First-principles data

β-Mg2Si
functional: PBEsol
computed gap between filled and empty levels: 0.102 eV

cubic TaScCaBaO6 (F-43m, No. 216)
functional: MACE-MPA-0 (machine-learned potential)
volume: 13.8 Å³/atom

TiZr2Te6, neutral zirconium-on-tellurium antisite (next to 2 Ti and 1 Zr) in a sheet, 27-atom simulation cell
functional: PBEsol
remark: doubtful
work function: 4.76 eV

trigonal TaB2 (P-3m1, No. 164), substitutional aluminum impurity at the tantalum site, 1/18 substitution
functional: PBEsol
substitution energy: 2.15 eV

tetragonal Al2S2Te (I4_1md, No. 109)
functional: HSE06
electron effective mass: 0.50 m_e

YbCr2Si2 (I4/mmm), (100) surface, 7.4 Å film
functional: LDA
remark: doubtful: it includes the strain energy of another functional's geometry
surface energy: 2.20 J/m2

TaMo3C4 (Pm-3m)
functional: HSE06
remark: doubtful: it includes the strain energy of another functional's geometry
formation energy: -0.04 eV/atom

Nb, chromium substitutional, 1/32 substitution
functional: AM05
remark: doubtful: it includes the strain energy of another functional's geometry
substitution energy: 0.45 eV

tetragonal SnZn3Au4Ca2 (P-4m2, No. 115), neutral calcium-on-zinc antisite (5-fold site), 30-atom supercell, referenced to the pure elements
functional: PET-OMAD-S (machine-learned potential)
formation energy: 0.52 eV

hexagonal PtZrSi (P6_3mc, No. 186)
functional: PET-MAD-S 1.6 (machine-learned potential)
elastic constant C44: 102.2 GPa
Poisson's ratio (Hill average): 0.299
longitudinal speed of sound in a polycrystal: 5.218 km/s
transverse speed of sound in a polycrystal: 2.796 km/s
elastic Debye temperature: 361.1 K

monoclinic Cd2MgSe3 (C2/m, No. 12), (100) face, 11.8-Å-thick slab
functional: HISS+SOC
electron affinity: 3.94 eV

monoclinic Hf3Fe2Si4 (C2/m, No. 12), neutral iron vacancy, 36-atom supercell, referenced to the pure elements
functional: r2SCAN
remark: doubtful: it includes the strain energy of another functional's geometry
formation energy: 0.90 eV

orthorhombic Mg2PN3 (Cmc2_1, No. 36), substitutional cobalt impurity at the magnesium site, 1/12 substitution
functional: r2SCAN50
computed widest gap near the Fermi level: 7.729 eV
computed gap between filled and empty levels: 7.729 eV
net spin moment of the cell: 3 μB
largest spin moment on one atom: 2.705 μB
experimental value: undoped Mg2PN3 (Cmc21): band gap 5.0 eV (powder, diffuse reflectance)

rhombohedral V2CS2 (R-3m, No. 166), substitutional bismuth impurity at the sulfur site, 1/14 substitution
functional: HSE06+D3(BJ)
remark: doubtful: it includes the strain energy of another functional's geometry
substitution energy: 0.96 eV

tetragonal AgKC2 (P4/mmm, No. 123), (110) face, 6.0-Å-thick slab
functional: HSE06+BSE
binding energy of the lowest direct exciton: 1.960 eV
energy of the lowest bright exciton: 2.720 eV

trigonal Al4In2P5As (P3m1, No. 156)
functional: PBEsol
shear modulus (Hill average): 38.35 GPa
Young's modulus (Hill average): 98.72 GPa
elastic constant C11: 132.5 GPa
elastic constant C12: 54.87 GPa

hexagonal Ta3HfC2 (P6_3/mmc, No. 194), neutral tantalum vacancy (6-fold site), 48-atom simulation cell
functional: PBEsol
density of states within about 0.4 eV of the Fermi level: 0.626 states/eV per atom

triclinic Al3GaIn2Sb6 (P1, No. 1), substitutional germanium impurity at the aluminum site (site 1 of 2), 1/9 substitution
functional: BEEF-vdW
remark: doubtful: it includes the strain energy of another functional's geometry
substitution energy: 0.85 eV

tetragonal LaBa3O4 (I4/mmm, No. 139), (100) face, 5.4-Å-thick slab
functional: r2SCAN
computed band gap: 0.00 eV

rhombohedral W2Tl2BaO8 (R-3m, No. 166)
functional: PBEsol
volume: 17.8 Å³/atom

K2NiF4-type Ca2SiO4 (I4/mmm, No. 139)
functional: GW (G0W0@r2SCAN)
computed widest gap near the Fermi level: 6.982 eV
computed gap between filled and empty levels: 6.982 eV

rhombohedral Mo3N2 (R-3m, No. 166), substitutional oxygen impurity at the nitrogen site, 1/14 substitution
functional: PBEsol
substitution energy: -0.75 eV

YScInN3 (Pmmn), (010) surface, 7.1 Å film
functional: HISS
computed smallest direct gap: 3.078 eV

tetragonal Pd3IrSc4 (P4/mmm, No. 123), substitutional lithium impurity at the palladium site (14-fold site), 1/12 substitution
functional: HSE06
substitution energy: 2.06 eV

TiNbW2Al12 (Pmmm), neutral Ti-on-Al antisite (site 4 of 6), 32-atom cell, from the pure elements
functional: r2SCAN
formation energy: 0.50 eV

orthorhombic Mo2BC (Cmcm, No. 63), substitutional nitrogen impurity at the carbon site, 1/8 substitution
functional: r2SCAN
density of states within about 0.4 eV of the Fermi level: 0.381 states/eV per atom

monoclinic Zr2Hf2MgN5 (Cm, No. 8)
functional: PBEsol
volume: 11.3 Å³/atom

HfAg2Cl6, nanosheet
functional: HSE06
ionization potential: 7.91 eV

rutile TiO2 (P42/mnm), Ir substituting for Ti, 1 in 8
functional: r2SCAN
lattice constant a: 4.601 Å
lattice constant c: 2.967 Å
mean distance from the doped site to its 6 nearest neighbours: 1.996 Å
change in volume per atom: 0.653 %

quadruple perovskite Cu3Cr4LaO12, substitutional boron impurity at the oxygen site, 1/24 substitution
functional: r2SCAN
remark: doubtful
density of states within about 0.4 eV of the Fermi level: 0.331 states/eV per atom
spin polarisation near the Fermi level: 76.49 %
net spin moment of the cell: 19 μB
largest spin moment on one atom: 2.295 μB

rhombohedral WNbS4 (R3m, No. 160), substitutional arsenic impurity at the sulfur site (site 3 of 8), 1/24 substitution
functional: rVV10
remark: doubtful: it relaxed to a cell whose proportions differ from the given one's by over 8%
substitution energy: 2.29 eV

tetragonal ZrHf3C4 (P4/mmm, No. 123), (110) face, 6.9-Å-thick slab
functional: r2SCAN
density of states within about 0.2 eV of the Fermi level: 0.160 states/eV per atom